Computed values

Task: estimate the HSE06 hybrid DFT result for the (11-20) surface of SrAs (space group P-6m2) (9.6 Å film) (remark: doubtful: this k-mesh is coarse for a metal).
Answer: EA 2.2 eV

Task: estimate the r2SCAN meta-GGA result for a (010) slab of HgZn<sub>2</sub>Se<sub>3</sub> (space group Cc) (6.2 Å slab).
Answer: valence band maximum below the vacuum level 5.8 eV

Task: estimate the DFT (PBEsol) result for Cd substituting for Sn in Zr6AuSn (space group Pm-3) (1 in 4).
Answer: energy of substitution 1.3 eV

When NaNbO3 (R3c) is measured, a = 5.481, c = 13.685 Å (12 K, neutron powder diffraction). When NaNbO3 (lueshite, Pbcm) is measured, the density is 4.44 g/cm³.
Task: estimate the r2SCAN meta-GGA result for NaNbO3 (space group R3c).
Answer: D<sub>calc</sub> 4.547 g/cm³, lattice parameter a 5.488 Å, c-axis length 13.77 Å and mean nearest-neighbour (NN) distance of niobium for a coordination number of 6 2.002 Å